Simulation summary

We ran r2SCAN on the (10-10) surface of Au6SrSi (R-3m) (3.9 Å thick film) and found that its mean nearest-neighbor separation is 2.532 Å, its slab thickness d between the centres of the outermost atoms is 3.337 Å and its shortest interatomic distance is 2.397 Å.
We ran HSE06 on Pd substituting for Ir in MgIrCuAl (F-43m) (1 in 8) (remark: doubtful: it includes the strain energy of another functional's geometry) and found that its substitution energy is -0.3 eV.
When Ti2Ta2Ru3Cu (R3m) is calculated with MACE-MPA-0 (machine-learned potential), the G_Hill is 24.22 GPa, the VRH Young's modulus is 69.65 GPa, the elastic modulus C11 is 263.7 GPa, the elastic modulus C12 is 170.2 GPa, the elastic modulus C13 is 136.2 GPa and the elastic modulus C33 is 270.6 GPa.
We ran r2SCAN+SOC on Sr substituting for La in CuLa2O4 (Cmce) (on 1 of 8 sublattice sites) (remark: doubtful: a missing or small moment may come from starting with too little spin, or none) and found that its D(E) averaged from about 0.4 eV below to about 0.4 eV above E_F is 0.151 states/eV per atom.
When Mo substituting for Re in ReLi5N4 (Pmmn) (on 1 of 4 sublattice sites) is calculated with DD-r2SCANH, the computed largest energy gap near the Fermi level is 2.602 eV, the computed energy gap between occupied and unoccupied states is 2.019 eV, the total magnetization of the cell is 1 μ_B and the maximum atom-resolved spin moment is 0.381 μ_B.
We ran r2SCAN on W substituting for Sb (site 2 of 2) in hexagonal GeSb4Te7 (on 1 of 16 sublattice sites) (remark: doubtful: it includes the strain energy of another functional's geometry) and found that its substitution energy is 1.4 eV.
When the (001) surface of SnNi2As (Pmmn) (19.5 Å thick film) is calculated with PBEsol, the specific surface energy is 1.2 J/m².
When Ni3Co3ZrSi6 (Cmm2) is calculated with PBEsol, the atomic volume is 12 Å³/atom.
When Br substituting for I in Cd2P3I (C2/c) (on 1 of 6 sublattice sites) is calculated with HSE06 (remark: doubtful: it includes the strain energy of another functional's geometry), the substitution energy is -0.5 eV.
When a (11-20)-oriented slab of InNbS2 (ca. 8 Å thick, outermost niobium exchanged for antimony) is calculated with HSE06 (remark: doubtful), the work function φ is 4.7 eV.
We ran r2SCAN on a neutral H interstitial in Y5Ge3 (Fmmm) (32-atom cell, Y-rich) and found that its E_form is -1.2 eV.
We ran r2SCAN on L21 InAg2Tm and found that its E_f is -0.3 eV/atom.
When a neutral La-on-Pt antisite (site 2 of 3) in La2Pt4Zn3Al (P-4m2) (30-atom cell, from the pure elements) is calculated with r2SCAN, the E_form is 2.3 eV.
When Si substituting for As in Pd5ScAs (P4/mmm) (on 1 of 4 sublattice sites) is calculated with r2SCAN, the substitution energy is -0.8 eV.
We ran HSE06 on a neutral missing Ge atom in Hg2GeSe4 (I-4) (35-site supercell) and found that its computed largest energy gap near the Fermi level is 1.259 eV and its computed energy gap between occupied and unoccupied states is 1.259 eV. When undoped Hg2GeSe4 (I-4) is measured, the optical gap is 1.17 eV (at an unstated temperature, by diffuse reflectance).
When a neutral missing Cs atom in vacancy-ordered double perovskite Cs2TeBr6 (36-site supercell) is calculated with PBEsol, the total magnetization of the cell is 0.968 μ_B.